{"compound": "Cu2HgSnSSe3", "space_group": "Amm2", "method": "DFT-PBEsol", "volume per atom [Å³ per atom]": 23.5}
{"compound": "Se", "space_group": "C2/c", "system": "at 4 GPa", "method": "rev-vdW-DF2", "volume per atom [Å³ per atom]": 24.3, "experiment": "Se (P21/c) at ambient pressure: volume = 30.13 Å³/atom (diffraction)"}
{"compound": "hexagonal La2O2S", "space_group": "P-3m1, No. 164", "system": "+4.5% biaxial strain in the (0001) plane", "method": "DFT-r2SCAN", "volume per atom [Å³ per atom]": 20.8, "experiment": "unstrained La2O2S (P-3m1): volume = 19.70 Å³/atom (diffraction)"}
{"compound": "rhombohedral TiAlO3 (titanium aluminum oxide)", "space_group": "R3m, No. 160", "method": "rSCAN", "volume per atom [Å³ per atom]": 10.2}
{"compound": "rhombohedral Mg-Ni-Ga compound MgNi4Ga3", "space_group": "R-3m, No. 166", "system": "at 2 GPa", "method": "DFT-PBEsol", "volume per atom [Å³ per atom]": 12.0}
{"compound": "Sc5Sb4Te", "space_group": "I4/m", "method": "HSEsol", "volume per atom [Å³ per atom]": 24.5}
{"compound": "orthorhombic SrRuO3 (strontium ruthenium oxide)", "space_group": "Imma, No. 74", "method": "DFT-r2SCAN", "volume per atom [Å³ per atom]": 12.2, "experiment": "SrRuO3 (Pnma): volume = 12.08 Å³/atom (diffraction)"}
{"compound": "orthorhombic Fe-Co-Ni compound FeCoNi6", "space_group": "Cmcm, No. 63", "system": "+1% biaxial strain in the (010) plane", "method": "DFT-r2SCAN", "volume per atom [Å³ per atom]": 10.8}
{"compound": "rhombohedral Sc-Pt-In compound Sc4Pt3In", "space_group": "R-3m, No. 166", "method": "DFT-PBEsol", "volume per atom [Å³ per atom]": 18.3}
{"compound": "CsKCd2As2", "space_group": "P3m1", "method": "DFT-PBEsol", "volume per atom [Å³ per atom]": 34.7}
{"compound": "tetragonal Ti-Au-Zn compound TiAu2Zn", "space_group": "P4/mmm, No. 123", "method": "SevenNet-l3i5 (machine-learned potential)", "volume per atom [Å³ per atom]": 16.7}
{"compound": "tetragonal VMoTaO6 (vanadium molybdenum tantalum oxide)", "space_group": "P42nm, No. 102", "method": "DFT-PBEsol", "remark": "not the ground state; doubtful", "volume per atom [Å³ per atom]": 10.8}
{"compound": "monoclinic C9H6CrO3", "space_group": "P21/m, No. 11", "system": "at 3 GPa", "method": "DFT (LDA)", "volume per atom [Å³ per atom]": 8.8, "experiment": "C9H6CrO3 (P21/m) at ambient pressure: volume = 11.10 Å³/atom (100 K, diffraction)"}
{"compound": "Na8AgAuBr6", "space_group": "Immm", "method": "DFT-HSE06", "volume per atom [Å³ per atom]": 27.7}
{"compound": "monoclinic ZrPtSi3 (zirconium platinum silicide)", "space_group": "P2/m, No. 10", "method": "DFT-r2SCAN", "volume per atom [Å³ per atom]": 16.7}
{"compound": "orthorhombic Sc-Pt-Au-Cu compound ScPtAuCu", "space_group": "Pmmm, No. 47", "system": "+1.5% biaxial strain in the (001) plane", "method": "MS1", "volume per atom [Å³ per atom]": 15.8}
{"compound": "trigonal Co-Pt compound Co3Pt2", "space_group": "P-3m1, No. 164", "system": "+0.75% biaxial strain in the (0001) plane", "method": "EAM (force field)", "volume per atom [Å³ per atom]": 13.0}
{"compound": "GdCuOSe", "space_group": "P4/nmm", "method": "DFT-HSE06", "volume per atom [Å³ per atom]": 16.9}
{"compound": "trigonal VTi2Si3C6", "space_group": "P3m1, No. 156", "system": "-2% uniaxial strain along [11-20]", "method": "DFT-r2SCAN", "volume per atom [Å³ per atom]": 11.3}
{"compound": "C8H8Br4", "space_group": "P21/c", "method": "PET-MAD-S 1.6+D3(BJ) (machine-learned potential)", "volume per atom [Å³ per atom]": 13.0, "experiment": "volume = 13.40 Å³/atom (173 K, diffraction)"}
{"compound": "TiPt2Al4", "space_group": "R-3m", "system": "+1.5% biaxial strain in the (11-20) plane", "method": "SevenNet-l3i5 (machine-learned potential)", "volume per atom [Å³ per atom]": 16.1}
{"compound": "rhombohedral Nb-Os-Sn compound Nb2Os3Sn2", "space_group": "R3m, No. 160", "method": "DFT-r2SCAN", "volume per atom [Å³ per atom]": 17.8}
{"compound": "tetragonal Ti-Al compound Ti5Al11", "space_group": "P4mm, No. 99", "system": "+3.6% uniaxial strain along [110]", "method": "MACE-MPA-0 (machine-learned potential)", "volume per atom [Å³ per atom]": 16.0}
{"compound": "orthorhombic SrPbOSe2", "space_group": "Pnma, No. 62", "method": "r²SCAN+rVV10", "volume per atom [Å³ per atom]": 23.9}
{"compound": "tetragonal Nb3Si2 (niobium silicide)", "space_group": "P4/mbm, No. 127", "method": "MACE-MPA-0 (machine-learned potential)", "volume per atom [Å³ per atom]": 15.7}
{"compound": "tetragonal Fe6AlGe (iron aluminum germanide)", "space_group": "P4/mmm, No. 123", "method": "PET-OMat-S (machine-learned potential)", "volume per atom [Å³ per atom]": 12.1}
{"compound": "monteponite (CdO)", "method": "rev-vdW-DF2", "volume per atom [Å³ per atom]": 13.3, "experiment": "volume = 12.94 Å³/atom (diffraction)"}
{"compound": "orthorhombic MgZn3O4 (magnesium zinc oxide)", "space_group": "Pmc21, No. 26", "method": "PET-MAD-S 1.6 (machine-learned potential)", "volume per atom [Å³ per atom]": 11.8}
{"compound": "L12 TiPt3", "method": "DFT-HSE06", "volume per atom [Å³ per atom]": 14.9, "experiment": "volume = 14.80 Å³/atom (diffraction)"}
{"compound": "monoclinic PtCo2CuRuAl5", "space_group": "Cm, No. 8", "system": "-3% uniaxial strain along [010]", "method": "DFT-PBEsol", "volume per atom [Å³ per atom]": 13.6}
{"compound": "calcium ferrite-type CaAl2O4", "method": "PET-OMat-S (machine-learned potential)", "volume per atom [Å³ per atom]": 9.7, "experiment": "CaAl2O4 (P21/c): volume = 12.76 Å³/atom (diffraction)"}
{"compound": "scheelite HfGeO4", "method": "SevenNet-l3i5 (machine-learned potential)", "volume per atom [Å³ per atom]": 10.6, "experiment": "volume = 10.34 Å³/atom (diffraction)"}